DFT results

[r2SCAN meta-GGA] cubic V₃InN₄ in Pm3̄m (remark: not the ground state; doubtful): polycrystalline longitudinal sound velocity = 7.597 km/s, polycrystalline shear wave velocity = 4.065 km/s, Debye temperature Θ_D from the average sound velocity = 625.4 K
[PET-OMat-S (machine-learned potential)] orthorhombic MgCd₂STe₂ in Imm2, +3% biaxial strain parallel to (100): volume = 33 Å^3/atom
[HSE06@PBE] monoclinic zirconium oxide, -4.5% biaxial strain parallel to (001), zero out-of-plane strain: calculated band-gap energy = 5.8 eV [measured: unstrained ZrO2 (P21/c): band gap 5.3 eV]
[optB88-vdW] tetragonal ZnPbO₂ in P4mm, -2% axial strain in the [100] direction: energy difference ΔE with respect to the unstrained lattice = -0.364 meV per atom, uniaxial tensile stress (negative in compression) = 0.285 GPa
[EAM (force field)] rhombohedral MoCu₅ in R3̄c, +3% biaxial strain parallel to (0001): volume = 13 Å^3/atom
[PET-OMat-S (machine-learned potential)] monoclinic NbTi₃O₈ in C2/m, +2.4% biaxial strain parallel to (001), zero out-of-plane strain: energy difference ΔE with respect to the unstrained lattice = 18.11 meV per atom, direction-averaged in-plane stress σ_ip (positive for tension) = 10.41 GPa
[PET-OMat-S (machine-learned potential)] Hf6TaC4N3 in R3m: lowest zone-center optical phonon frequency (negative if imaginary) = 60.12 cm^-1
[DFT (PBEsol)] tetragonal BaNi₂As₂ in I4/mmm, +0.75% biaxial strain parallel to (001): DOS at the Fermi level = 0.734 states/eV per atom, energy difference ΔE with respect to the unstrained lattice = 0.463 meV per atom, direction-averaged in-plane stress σ_ip (positive for tension) = 0.643 GPa